BeF2 (R-3m): theory against experiment

### Volume
| source | value | notes |
|---|---|---|
| r2SCAN+rVV10 | 19.42 Å³/atom | calculated |
| experiment | 19.94 Å³/atom | diffraction |